Simulation summary

Calculations on MgCdBr4 (space group R-3m) with hybrid DFT (HSE06) yield a theoretical energy band gap of 4.51 eV.

Calculations on InTeS (space group P21/c) with hybrid DFT (HSE06) yield a theoretical energy band gap of 1.11 eV.

With G0W0 with spin-orbit coupling, we obtain for ordered AgIn0.125Al0.875S2 (space group I-4) a theoretical energy band gap of 3.17 eV.

With r2SCAN+rVV10, we obtain for BaZnGa (space group P-6m2) a theoretical energy band gap of 0.00 eV.

With DFT (r2SCAN), we obtain for MnZr23N12 (space group Pmm2) (non-spin-polarized) a theoretical energy band gap of 0.00 eV.

With hybrid DFT (HSE06), we obtain for Cu2HgGeTe2Se2 (space group C2) a theoretical energy band gap of 0.42 eV.

With hybrid DFT (HSE06), we obtain for AlB15Se16 (space group Cm) a theoretical energy band gap of 2.61 eV.

With G0W0 with spin-orbit coupling, we obtain for Rb2SnO2 (space group P-1) a theoretical energy band gap of 3.21 eV.

Calculations on Cr8SnMo7F48 (space group R-3) with r2SCAN+U yield a theoretical energy band gap of 0.74 eV.

Calculations on lead titanium oxide (PbTiO3) (space group Pbam) with hybrid DFT (HSE06) yield a theoretical energy band gap of 2.70 eV.

With r2SCANh, we obtain for Cd12Zn3GeS16 (space group I-43m) a theoretical energy band gap of 1.68 eV.

With hybrid DFT (HSE06), we obtain for CaTi(BO3)2 (space group R-3) a theoretical energy band gap of 4.97 eV.

Calculations on RbPt2S3 (space group R-3m) with hybrid DFT (HSE06) yield a theoretical energy band gap of 2.17 eV.

Calculations on Ag2HgGeTeS3 (space group Cm) with r2SCAN+rVV10 yield a theoretical energy band gap of 0.23 eV.

With an optimally tuned hybrid with spin-orbit coupling, we obtain for wurtzite ZnO (space group P63mc) a theoretical energy band gap of 3.23 eV. As measured, it has a band gap of 3.37 eV (powder, 10 K, photoluminescence).

With HSE06 with spin-orbit coupling, we obtain for ordered AgIn0.5Ga0.5TeSe (space group C2) a theoretical energy band gap of 0.96 eV.

With HSE06 with spin-orbit coupling, we obtain for rock salt lead monotelluride a theoretical energy band gap of 0.19 eV. In the lab, it shows a band gap of 0.29 eV (NaCl type, at L).

Calculations on Mg2HgTe3 (space group I-4m2) with G0W0 with spin-orbit coupling yield a theoretical energy band gap of 1.96 eV.

Calculations on Rb16SrHg7F32 (space group P4/mmm) with DFT (r2SCAN) yield a theoretical energy band gap of 2.55 eV.

Calculations on orthorhombic magnesium silicon nitride with DD-RSH-CAM yield a theoretical energy band gap of 6.47 eV. As measured, it has a band gap of 5.6 eV (X-ray emission and absorption).

With hybrid DFT (HSE06), we obtain for Cd3TeS2 (space group Fdd2) a theoretical energy band gap of 1.63 eV.

With hybrid DFT (HSE06), we obtain for AlGeTe3 (space group R-3) a theoretical energy band gap of 1.70 eV.

Calculations on Sr2OCl2 (space group Ibam) (start: HSE06) with GW (G0W0 from HSE06) yield a theoretical energy band gap of 6.20 eV.

Calculations on tetragonal calcium dicarbide with B3LYP yield a theoretical energy band gap of 3.35 eV.